Computed values

Within r2SCAN, HfPtSr2O6 (space group P21/c) is found to have an atomic volume of 12.9 A^3/atom. In2Pt2Ba (space group I4/mmm) was studied in r2SCAN, where its modulus of rigidity equals 20 GPa and its tensile modulus equals 55 GPa. Mo12Mg7Rb2O32 (space group P-3m1) was studied in r2SCAN, where its magnetic moment per atom equals 0.00 Bohr magnetons per atom. CaMgAsI (space group P-3m1) was studied in r2SCAN+rVV10, where its volumetric mass density equals 3.79 g cm⁻³, its energy relative to the most stable decomposition products equals 5 meV per atom and its cohesive energy E_c equals 3.53 eV atom⁻¹. Within r2SCAN, Co4UB4 (space group P42/nmc) is found to have an atomic volume of 9.8 A^3/atom. Experiment gives Co4UB4 (P42/nmc) a volume of 10.16 Å³/atom (diffraction). Within a fit to the RPA's screening (on r2SCAN's bands), HgAlSiO4(OH) (space group Pnma) is found to have a range-separation parameter of the model dielectric function of 1.45 Å⁻¹. Al2Ag2Te3S (space group C2) was studied in r2SCAN+rVV10, where its atomic volume equals 27.6 A^3/atom. Within HSE06, Sr3Ga3Ge2TaO14 (space group P321) is found to have an atomic volume of 13.7 A^3/atom. FePt (space group I41/amd) was studied in r2SCAN, where its magnetic moment per atom equals 1.81 Bohr magnetons per atom. Experiment gives FePt (P4/mmm) a saturation moment per atom of 1.7 μB (magnetization). Within r2SCAN, Ni (space group P63/mmc) is found to have a magnetic moment per atom of 0.73 Bohr magnetons per atom. Measurements on Ni (fcc, Fm-3m) find a saturation moment per atom of 0.604 μB (0 K). Within HSE06, Ag3Al2Si3BO12 (space group Cc) is found to have a calculated smallest direct gap of 4.11 eV, a calculated energy gap including spin-orbit interaction of 4.05 eV, a volumetric mass density of 3.11 g cm⁻³ and an energy relative to the most stable decomposition products of 48 meV per atom. Within PBEsol, AgCa2Si2 (space group C2/m) is found to have a calculated VBM–CBM gap of 0.00 eV.